Calculated properties

Task: estimate the HSE06+D3(BJ) result for ordered PtS0.5Se1.25Te0.25 (space group P3m1) (remark: doubtful: it relaxed to a cell whose proportions differ from the given one's by over 8%).
Answer: calculated bandgap 0.00 eV

Q: What does rVV10 give for AuGaSSe (space group Cm)?
A: The volume is 23.9 Å3/atom.

Q: What does DFT (PBEsol) give for monoclinic Ba2BiSbO6 (remark: without LO-TO splitting)?
A: The highest optical phonon frequency at Γ is 655 1/cm.

Task: estimate the DFT (PBEsol) result for Ti3FeAl4 (space group P4/mmm).
Answer: bulk modulus 131 GPa

Q: What does r2SCAN+D3(BJ)-ATM give for Na3InP2 (space group Ibam)?
A: The volume is 23.7 Å3/atom.
In the lab, Na3InP2 (P21/c) shows a volume of 22.15 Å³/atom (diffraction).

Task: estimate the PET-OMAD-S (machine-learned potential) result for CaZnAgGa (space group F-43m) (remark: without LO-TO splitting).
Answer: highest optical phonon frequency at Γ 229 1/cm

Q: What does rVV10 give for Th3S3H3IBr2 (space group Cm)?
A: The calculated bandgap is 2.90 eV.

Q: What does r2SCAN+D3(BJ) give for GaSbSe4 (space group P-42c)?
A: The calculated lowest direct bandgap is 1.569 eV.

Task: estimate the DFT (PBEsol) result for MgCuP (space group P4/nmm).
Answer: bulk modulus 101 GPa

Task: estimate the hybrid DFT (HSE06) result for MgZn8 (space group I4/mmm) (remark: without LO-TO splitting).
Answer: highest optical phonon frequency at Γ 239 1/cm

Q: What does SevenNet-0 (machine-learned potential) give for Ni5Al2 (space group R-3m)?
A: The ΔH_f is -0.43 eV atom⁻¹.

Q: What does DFT (r2SCAN) give for HfSiC2 (space group P63mc) (at 7.5 GPa)?
A: The volume is 12.6 Å3/atom.

Q: What does BEEF-vdW give for ordered GaP0.25As0.25Sb0.5 (space group I-4) (remark: doubtful: the gap is so narrow that the bands may be crossed or inverted)?
A: The calculated bandgap is 0.04 eV.

Task: estimate the hybrid DFT (HSE06) result for ordered In0.5Ga0.5Se (space group P21/m).
Answer: volume 32.1 Å3/atom

Q: What does hybrid DFT (HSE06) give for B19 MoIr (space group Pmma) (biaxially strained by -1% in the (001) plane)?
A: The lowest optical phonon frequency at Γ (imaginary shown as negative) is 67.22 1/cm.

Task: estimate the rSCAN result for Hf2TiSiC4 (space group P3m1).
Answer: volume 13.8 Å3/atom

Q: What does DFT (PBEsol) give for Ca4AgZn (space group P4/mmm)?
A: The resistivity ρ at 300 K is 18.6 μΩ-cm.

Task: estimate the DFT (PBEsol) result for Cs2HgGeSe4 (space group I-42m) (under uniaxial strain of -3.6% in the [110] direction, other dimensions fixed) (remark: without LO-TO splitting).
Answer: highest optical phonon frequency at Γ 265 1/cm

Task: estimate the DD-RSH-CAM+SOC result for Mg2ThS4 (space group Cmmm).
Answer: calculated bandgap 3.41 eV

Q: What does vdW-DF-cx give for Ga2Al5As5Sb2 (space group R3m)?
A: The hole effective mass (harmonic mean over directions) is 0.176 m0.

Q: What does LAK give for Ta5NbN6 (space group Imm2)?
A: The calculated bandgap is 0.00 eV.

Task: estimate the rigid-ion Morse (force field) result for titanium orthosilicate (space group C2221) (remark: without LO-TO splitting).
Answer: highest optical phonon frequency at Γ 1057 1/cm

Task: estimate the PBEsol+D4+SOC result for RbK4AgSb2 (space group R-3m).
Answer: elastic stiffness constant C13 5.52 GPa, elastic stiffness constant C33 41.52 GPa, elastic stiffness constant C44 2.07 GPa and Poisson's ratio (Voigt–Reuss–Hill average) 0.339

Task: estimate the hybrid DFT (HSE06) result for Cu3Te2 (space group P4mm) (cell parameters taken from Ag3Te2) (remark: doubtful: a control may not isolate what it is meant to, or may not be quite as described).
Answer: D(E) averaged from about 0.2 eV below to about 0.2 eV above E_F 0.407 states/eV per atom